EuTaCN in R3m, no. 160 was studied in r2SCAN, where its total magnetic moment per atom equals 0.00 μ_B/atom.
LiPt$_{2}$NbS$_{6}$ in P3m1, no. 156 was studied in r2SCAN+rVV10, where its total magnetic moment per atom equals 0.00 μ_B/atom.
Within r2SCAN+U, Li2Er2Cr4O15 in P1 (remark: 4f moments left out; the magnetic order is undecided) is found to have a total magnetic moment per atom of 0.09 μ_B/atom.
Within PBE0, KB$_{2}$F$_{7}$ in R-3m, no. 166 is found to have a total magnetic moment per atom of 0.00 μ_B/atom.
Within r2SCAN, HfTa7WCu in P4/nmm is found to have a total magnetic moment per atom of 0.00 μ_B/atom.
Within optB86b-vdW, AgP$_{3}$Se$_{6}$ in R3, no. 146 is found to have a total magnetic moment per atom of 0.00 μ_B/atom.
Within r2SCAN, IrVO4 in P21212 is found to have a total magnetic moment per atom of 0.00 μ_B/atom.
NaNdSe$_{2}$ in R-3m, no. 166 was studied in PBE (remark: 4f moments left out), where its total magnetic moment per atom equals 0.00 μ_B/atom.
Within r2SCAN, CaIrPtB2 in F222 is found to have a total magnetic moment per atom of 0.00 μ_B/atom.
Within r2SCAN, Sr3FeAlO7 in I4mm is found to have a total magnetic moment per atom of 0.31 μ_B/atom.
Within r2SCAN+U+rVV10, CsW$_{2}$Cl$_{7}$ in I4/mmm, no. 139 is found to have a total magnetic moment per atom of 0.00 μ_B/atom.
Within r2SCAN, EuRe$_{2}$ in P6$_{3}$/mmc, no. 194 is found to have a total magnetic moment per atom of 2.26 μ_B/atom.
MnW$_{2}$O$_{6}$ in P4$_{2}$/mnm, no. 136 was studied in r2SCAN+U, where its total magnetic moment per atom equals 0.00 μ_B/atom.
Cr$_{2}$SbAsO$_{6}$ in P-3, no. 147 was studied in r2SCAN, where its total magnetic moment per atom equals 0.00 μ_B/atom.
InAlP$_{2}$ in P1, no. 1 was studied in r2SCANh, where its total magnetic moment per atom equals 0.00 μ_B/atom.
Measurements on K4Fe3F12 (R-3m) find a net moment of 0.285 μB/atom (at 10 K, by magnetisation and neutron diffraction, on a powder). Within r2SCAN+U, K$_{4}$Fe$_{3}$F$_{12}$ in R-3m, no. 166 (remark: the magnetic order is undecided) is found to have a total magnetic moment per atom of 0.32 μ_B/atom.
Within r2SCAN, Hg$_{2}$Nb$_{3}$TeS$_{6}$ in P-62m, no. 189 is found to have a total magnetic moment per atom of 0.00 μ_B/atom.
Ni$_{7}$O$_{8}$ in C2/m, no. 12 was studied in r2SCAN+U, where its total magnetic moment per atom equals 0.27 μ_B/atom.
Measurements on YbTaO4 (M' monoclinic, P2/c) find a saturation moment per atom of 0.249 μB (powder, isothermal magnetization up to 14 T). fergusonite YbTaO$_{4}$ in C2/c, no. 15 was studied in PBE, where its total magnetic moment per atom equals 0.17 μ_B/atom.
Na$_{2}$FeBr$_{4}$ in Cmmm, no. 65 was studied in r2SCAN+rVV10, where its total magnetic moment per atom equals 0.00 μ_B/atom.
SrIF in R-3m, no. 166 was studied in rev-vdW-DF2, where its total magnetic moment per atom equals 0.00 μ_B/atom.
In experiments on Fe2TiO4 (spinel, Fd-3m), the saturation moment per atom is 0.0514 μB. Within r2SCAN+U, inverse spinel Fe$_{2}$TiO$_{4}$ in Imma, no. 74 is found to have a total magnetic moment per atom of 0.00 μ_B/atom.
LaMnAsSe in P4/nmm was studied in r2SCAN, where its total magnetic moment per atom equals 0.00 μ_B/atom.
CsKPd in Pnma, no. 62 was studied in PBE, where its total magnetic moment per atom equals 0.00 μ_B/atom.
MnCuSb in P4/nmm, no. 129 was studied in PBE, where its total magnetic moment per atom equals 0.00 μ_B/atom.
Ce$_{2}$W$_{9}$O$_{28}$ in I4/mmm, no. 139 was studied in r2SCAN (remark: the magnetic order is undecided), where its total magnetic moment per atom equals 0.05 μ_B/atom.
Measurements on SrFe0.5Co0.5O3 (alloy, Pm-3m) find a saturation moment per atom of 0.604 μB. Within r2SCAN, Sr$_{2}$CoFeO$_{6}$ in R-3m, no. 166 is found to have a total magnetic moment per atom of 0.50 μ_B/atom.
Within r2SCAN+rVV10, Cs$_{2}$YInBr$_{6}$ in Fm-3m, no. 225 is found to have a total magnetic moment per atom of 0.00 μ_B/atom.
Tl2HfSnSe4 in C2/c was studied in r2SCAN+rVV10, where its total magnetic moment per atom equals 0.00 μ_B/atom.
Ca2FePt3 in P63/mmc was studied in r2SCAN, where its total magnetic moment per atom equals 0.57 μ_B/atom.
Within r2SCAN, InAlSi$_{2}$O$_{6}$ in Fmm2, no. 42 is found to have a total magnetic moment per atom of 0.00 μ_B/atom.
Cs$_{2}$AgAuBr$_{6}$ in I4/mmm, no. 139 was studied in r2SCAN+rVV10, where its total magnetic moment per atom equals 0.00 μ_B/atom.